DFT results

| Formula | Symmetry | Case | Theory | Computed minimum vertical band gap [eV] | experiment |
|---|---|---|---|---|---|
| divanadium pentoxide | - | nanosheet, +1.5% biaxial strain in its plane | r2SCAN meta-GGA | 2.064 | - |
| 2H-molybdenum(IV) telluride | P63/mmc | +0.5% uniaxial strain along [11-20] | DFT-LDA | 0.968 | unstrained MoTe2 (P63/mmc): smallest direct gap = 1.06 eV (spectroscopic ellipsometry) |
| GeSnO3 | Amm2 | - | GGA-PBEsol | 2.633 | - |
| InGaAl2Se6 | Cm | -1.2% biaxial strain in the (001) plane | DFT-LDA | 1.209 | - |